First-principles data

CsLa₂PS₂ in P3̄m1 / DFT-HSE06 / computed least direct gap: 2.06 eV / computed band gap with spin-orbit coupling: 1.68 eV
Ag₂SO₂ in P2₁3 / DFT-HSE06 / computed least direct gap: 2.06 eV
cesium magnesium iodide (CsMgI₃) in P6₃/mmc / DFT-HSE06 / computed least direct gap: 4.18 eV / computed band gap with spin-orbit coupling: 3.94 eV [observed: band gap 4.8 eV (CsNiCl3 type, approximate value)]
Pb5La2S8 in C2/m / r2SCAN+rVV10 / computed least direct gap: 1.33 eV
TlZnScSe₃ in R3m / DFT-r2SCAN / computed least direct gap: 1.73 eV / computed band gap with spin-orbit coupling: 1.01 eV
Rb₈PbSn₃Te₁₂ in C2 / HSE06+D3 / computed least direct gap: 1.39 eV / density: 5.31 g/cm³ / energy above competing phases: 27 meV/atom
ZnTa2O6 in Pbcn / r2SCANh / computed least direct gap: 4.47 eV / density: 8.58 g/cm³ / energy above competing phases: -19 meV/atom [observed: band gap 4.36 eV]
SrCa₂SnTe₄ in I4/mmm / DFT-HSE06 / computed least direct gap: 1.32 eV / computed band gap with spin-orbit coupling: 1.11 eV
Cs2Ca2BiSb in P4/nmm / DFT-HSE06 / computed least direct gap: 1.99 eV / computed band gap with spin-orbit coupling: 1.55 eV
ZnAl₂SnAs₄ in I4̄2m / DFT-HSE06 / computed least direct gap: 1.62 eV / computed band gap with spin-orbit coupling: 1.51 eV / density: 4.63 g/cm³ / energy above competing phases: 5 meV/atom
Ba₂CdSbP in Cmc2₁ / DFT-HSE06 / computed least direct gap: 1.25 eV
YAgO₂ in R3̄m / DFT-HSE06 / computed least direct gap: 3.78 eV / computed band gap with spin-orbit coupling: 2.66 eV
Pr₂O₂(CN₂) in P3̄m1 / DFT-HSE06 (remark: 4f levels left out) / computed least direct gap: 4.92 eV
Si₆C₆H₇ in Cm / DFT-HSE06 / computed least direct gap: 3.24 eV
CaSc2Te4 in Pnma / DFT-HSE06 / computed least direct gap: 1.11 eV
InGeSe in R3̄m / DFT-HSE06 / computed least direct gap: 0.75 eV / computed band gap with spin-orbit coupling: 0.72 eV
strontium thioaluminate (SrAl₂S₄) in I422 / DFT-HSE06 / computed least direct gap: 5.02 eV
PbSbF7 in P21 / DFT-HSE06 / computed least direct gap: 5.89 eV
CsRbGdLuO₄ in Pmma / DFT-HSE06 / computed least direct gap: 4.27 eV / computed band gap with spin-orbit coupling: 4.19 eV
Sr₃VO₅ in P42₁2 / DFT-HSE06 / computed least direct gap: 2.61 eV
tetragonal calcium tungstate / DFT-HSE06 / computed least direct gap: 5.68 eV / computed band gap with spin-orbit coupling: 5.65 eV
Sr4SiTeSe in I212121 / r2SCANh / computed least direct gap: 1.56 eV / density: 4.25 g/cm³ / energy above competing phases: 75 meV/atom
cinnabar-type HgSe in P3221 / HSE06+D3 / computed least direct gap: 1.35 eV / computed band gap with spin-orbit coupling: 1.23 eV / density: 9.29 g/cm³ / energy above competing phases: -163 meV/atom [observed: HgSe (F-43m): band gap 0.0 eV (zero-gap material); HgSe (tiemannite, F-43m): density 8.239 g/cm³ (X-ray)]
TlBi₄In₆SbS₁₈ in Pm / HSE06+D3 / computed least direct gap: 1.87 eV / density: 5.88 g/cm³ / energy above competing phases: 33 meV/atom
trirutile-type magnesium tantalate / DFT-HSE06 / computed least direct gap: 4.50 eV / computed band gap with spin-orbit coupling: 4.46 eV / density: 7.82 g/cm³ / energy above competing phases: -37 meV/atom [observed: band gap 4.28 eV (absorption edge in optical transmission), optical gap 4.28 eV (at an unstated temperature, from the absorption edge in transmission, on a single crystal)]
NaLiZnSiTe₄ in I4̄ / DFT-HSE06 / computed least direct gap: 2.88 eV / computed band gap with spin-orbit coupling: 2.24 eV / density: 4.22 g/cm³ / energy above competing phases: 12 meV/atom
Mg₂TlSn₂As₅ in C2 / DFT-r2SCAN / computed least direct gap: 0.35 eV / computed band gap with spin-orbit coupling: 0.26 eV
Ti₂O₃S in P4/nmm / DFT-HSE06 / computed least direct gap: 1.74 eV
boron sulfide (B₂S₃) in R3̄ / DFT-HSE06 / computed least direct gap: 1.86 eV
CsSe4S5 in P-1 / DFT-HSE06 / computed least direct gap: 1.89 eV
K2CdGeO4 in Pc / DFT-HSE06 / computed least direct gap: 4.11 eV / computed band gap with spin-orbit coupling: 3.97 eV / density: 3.89 g/cm³ / energy above competing phases: -19 meV/atom
Cs₃Ca₂Cl₇ in I4/mmm / DFT-HSE06 / computed least direct gap: 6.77 eV